[LDA] Sc2InN3 (space group I4/mmm), (110) surface, 9.2 Å film (remark: doubtful: it includes the strain energy of another functional's geometry): surface energy per unit area = 1.4 J/m²
[r²SCAN] trigonal CuAl2 (space group P-3m1), Fe_Cu, 1 out of 9: electronic density of states near the Fermi level (within about 0.4 eV) = 0.276 states/eV per atom, spin polarization P close to the Fermi level = -13.63 %, total spin magnetic moment of the cell = 1.996 μ_B, highest spin magnetic moment among all atomic sites = 2.357 μ_B
[PBE] molybdenum disulfide, Va_S^0 in a sheet, in-plane biaxial strain ε = +1.5%, 36-atom cell, S-rich limit (remark: doubtful: it includes the strain energy of another functional's geometry): formation enthalpy = 2.6 eV
[LDA] rhombohedral GeBi2Te4 (space group R-3m), nanosheet, 2L: electron affinity χ = 4.4 eV
[r2SCAN+D3(BJ)] HfZrS4 (space group P-3m1), Se substituting for S (next to 3 Hf), 1 in 16: ΔE_sub = 0.5 eV
[PBEsol] orthorhombic VTiO4 (space group Cmmm), (010) facet, 13.1 Å thick: E_vac − EF = 5.3 eV
[MACE-MPA-0 (machine-learned potential)] rhombohedral scandium aluminate (space group R3c), (11-20) facet, 10.1 Å thick: surface energy per unit area = 1.4 J/m²
[RPBE+D3] aluminum antimonide, (110) facet, 17.4 Å thick: VBM depth below vacuum = 4.8 eV [observed: ionisation energy 5.22 eV ((110) face)]
[r2SCAN+D3(BJ)] willemite-II silicon nitride, Al_Si, 1 out of 24: total spin magnetic moment of the cell = 1 μ_B, highest spin magnetic moment among all atomic sites = 0.058 μ_B
[r2SCAN+D3(BJ)] CdI2-type magnesium iodide: a = 4.149 Å, unit cell dimension c = 6.899 Å, crystal density = 4.490 g/cm³, mean nearest-neighbour distance = 2.917 Å, mean interlayer distance = 6.899 Å [observed: a = 4.14 Å (CdI2 type), density 4.43 g/cm³ (observed density)]
[rev-vdW-DF2] rhombohedral calcium chloride (space group R-3m), nanosheet, 3L: cleavage energy Ecl = 0.2 J/m²
[LDA] monoclinic HfVS4 (space group P2/m), nanosheet, 1-layer: electronic density of states near the Fermi level (within about 0.2 eV) = 0.601 states/eV per atom, spin polarization P close to the Fermi level = 19.28 %, highest spin magnetic moment among all atomic sites = 0.305 μ_B
[PBE+D3(BJ)] Ta3Br8 (space group P-3m1), sheet, 2 layers: calculated Eg = 0.0 eV
[PBEsol] AlGa2B3N6 (space group Cm), (010) surface, 12.9 Å film (remark: doubtful: the cells may differ in a second way, such as a distortion that only some of them made, so their differences needn't come from the stated change): surface energy per unit area = 0.5 J/m²
[PW91] BaMg2Pb2 (space group P4/nmm): calculated Eg = 0.0 eV
[PBEsol] WC-type VN (space group P-6m2), (11-20) surface, 4.1 Å film: surface energy per unit area = 3.7 J/m²